Simulation summary

Within vdW-DF-cx, LiHfPdAl (F4̄3m, cubic) is found to have a B0 of 125 GPa. MnCuZn₆ (P4/mmm, tetragonal) ((001) in-plane biaxial strain of +2%) was studied in PBEsol, where its magnetic moment equals 0.36 μB/atom. Within r2SCAN, Sc₆IrRu₃Tl₂ (I4mm, tetragonal) is found to have a density ρ of 8.764 g cm⁻³, a nearest-neighbor distance averaged over all atoms of 2.811 Å, an a of 4.615 Å, a unit-cell parameter c of 20.89 Å, an average distance from Ru to its 8 nearest neighbors of 2.776 Å and an average distance from Ir to its 8 nearest neighbors of 2.788 Å. TiMo₂Ru (I4/mmm, tetragonal) (in the TiTa₂Ru lattice) was studied in GAM, where its theoretical band gap equals 0.00 eV. Within LDA, KPbSb (P6₃mc, hexagonal) (remark: doubtful: the gap is so narrow that the bands may be inverted) is found to have an effective mass of electrons of 0.22 m_0. Within PBEsol, Cs₂PbCl₂At₂ (I4/mmm, tetragonal) (ε_[110] = -1%, uniaxial) is found to have a theoretical smallest direct gap of 2.135 eV. Fe₄PtNi (Cmmm, orthorhombic) was studied in HSE06, where its magnetic moment equals 2.27 μB/atom. Within HSE06, Ca₈SnGeP₂ (I4/mmm, tetragonal) (1 GPa) is found to have a N(E) within ~0.4 eV of EF of 0.326 states/eV per atom. Within PET-OMat-S (machine-learned potential), ScInSSe (R3m, rhombohedral) is found to have a GH of 18.68 GPa, a Hill-averaged Young's modulus of 47.50 GPa, a C11 of 68.94 GPa, a C12 of 19.50 GPa, a C13 of 16.58 GPa and a C33 of 68.48 GPa. Ga2Al2P3N (P3m1) was studied in PBE0, where its theoretical band gap equals 0.86 eV. FeB-type HfSi (Pnma) was studied in r2SCAN, where its ΔHf equals -0.86 eV per atom. Experimentally, it has a formation enthalpy of -142 kJ/mol (298 K). Within MS2, Hf₂ZrRh (P4/mmm, tetragonal) (remark: doubtful: it includes the strain energy of another functional's geometry) is found to have a ΔHf of -0.43 eV per atom. Within PBEsol+SOC, CsBe₄P₃ (P4/mmm, tetragonal) is found to have a theoretical band gap of 0.70 eV. CaBeSe₂ (Cm, monoclinic) was studied in r2SCAN (remark: without LO-TO splitting), where its highest optical phonon frequency at Γ equals 611 cm^-1. K₂GaF₅ (P4/mmm, tetragonal) was studied in r²SCANh, where its theoretical smallest direct gap equals 7.849 eV. Within PBEsol, NbB₂ (niobium diboride) (I4₁/amd, tetragonal) is found to have a volume per atom of 9.1 Å³/atom. Ta₃Ir₅ (Amm2, orthorhombic) (3 GPa) was studied in r2SCAN, where its lowest ω_opt(Γ) (< 0 if imaginary) equals 83.28 cm^-1. Within LDA, ZrNi₃B (Pm3̄m, cubic) (remark: without LO-TO splitting) is found to have a highest optical phonon frequency at Γ of 667 cm^-1. CuInTe2 (I-42d) (-1% uniaxial strain along [100]) was studied in r2SCAN, where its volume per atom equals 30.2 Å³/atom. When unstrained CuInTe2 (I-42d) is measured, the volume is 29.33 Å³/atom (diffraction). Within PBEsol, Pb₂MnO₃ (Immm, orthorhombic) (remark: not the ground state) is found to have a volume per atom of 15.1 Å³/atom. Li₃Tl₂Br₅ (C2/m, monoclinic) ((001) in-plane biaxial strain of +0.5%) was studied in PBEsol, where its volume per atom equals 26.8 Å³/atom. SnCd2ZnO4 (Imma) was studied in r²SCAN+rVV10, where its N(E) within ~0.4 eV of EF equals 0.041 states/eV per atom. PtAuIn₂ (P3̄m1, trigonal) was studied in rSCAN, where its ΔHf equals -0.45 eV per atom. MgCd₂S₂Se (I4̄m2, tetragonal) was studied in PBEsol, where its volume per atom equals 25.1 Å³/atom.